First-principles data

PBEsol gives CdMg3O4 in C2/m, no. 12 (remark: without LO-TO splitting) a highest optical phonon frequency at Γ of 549 cm⁻¹.

PBEsol predicts that CoFeNb10 in I4/mmm, no. 139 has an electronic density of states near the Fermi level (within about 0.4 eV) of 1.056 states/eV per atom, a near-E_F spin polarization of 1.71 %, a maximum zone-centre vibrational frequency of the computational cell of 243.7 cm⁻¹, a largest on-site spin moment of 0.692 Bohr magnetons and a Nb5Fe–Nb5Co mixing energy (P4/mmm endmembers as reference) of 3.434 meV atom⁻¹.

HSE06 predicts that Sn2AuAg in P4/mmm, no. 123 (using the AgInSn2 cell parameters) (remark: doubtful) has an avg. Fermi velocity v_F of 8.978 10⁵ m/s.

r2SCAN predicts that Al2Zn4Cd in C2/m, no. 12 (remark: doubtful) has an electronic density of states near the Fermi level (within about 0.2 eV) of 0.307 states/eV per atom.

WC gives SnNiScLi in F-43m, no. 216 (remark: without LO-TO splitting) a highest optical phonon frequency at Γ of 426 cm⁻¹.

HSE06 predicts that Pt4Mg3YSb4 in P-43m, no. 215 has a calculated band-gap energy of 0.00 eV.

SevenNet-0+D3(BJ) (machine-learned potential) predicts that α-zinc pyrovanadate (-1.5% uniaxial strain parallel to [001]) has a mean atomic volume of 13.4 Å³ per atom. When unstrained Zn2V2O7 (C2/m) is measured, the volume is 12.71 Å³/atom (diffraction).

HSE06 gives ThCdF6 in Fm-3m, no. 225 a bulk elastic modulus of 63 GPa.

PET-OMat-S (machine-learned potential) gives silicon dioxide (SiO2) in I4/m, no. 87 a mean κ_lat (T = 300 K) of 39.35 W/m-K, a lattice thermal conductivity perpendicular to the c axis at 300 K of 26.32 W/m-K, a κ_L along the c axis at 300 K of 65.43 W/m-K and an isotropic average of the lattice thermal conductivity tensor at 300 K in the absence of isotopic disorder of 39.70 W/m-K. In experiments on SiO2 (P3121), the thermal conductivity is 6.21 W/(m K) (single crystal, in the basal plane, 300 K, TPRC recommended value from compiled measurements). In experiments on SiO2 (amorphous, fused silica), the thermal conductivity is 1.4 W/(m K) (bulk). In experiments on SiO2 (α-quartz, P3121), the thermal conductivity is 8.8 W/(m K) (single crystal, along c, 350 K).

HSE06 predicts that PbSn3Co2 in Fmm2, no. 42 (P = 8 GPa) has a calculated band-gap energy of 0.00 eV.

MACE-MPA-0 (machine-learned potential) predicts that Co6ZrHfSc4 in I4/mmm, no. 139 has a Hill shear modulus of 58.70 GPa, a Hill-averaged Young's modulus of 151.8 GPa, a maximum zone-centre vibrational frequency of the computational cell of 261.0 cm⁻¹, a Sc2ZrCo3–Sc2HfCo3 mixing energy (P4/mmm endmembers as reference) of 0.931 meV atom⁻¹, a VRH Poisson's ratio of 0.293 and a polycrystalline longitudinal sound velocity of 5.293 km s⁻¹.

PBEsol predicts that TaSi3C4 in P3m1, no. 156 (remark: doubtful) has a 300 K lattice-scattering resistivity in the basal plane of 164.2 μΩ cm, a phonon-limited resistivity along the c axis at 300 K of 953.4 μΩ cm, an electron-phonon mass enhancement parameter λ of 0.917 and an electronic mean free path at T = 300 K of 1.373 nm.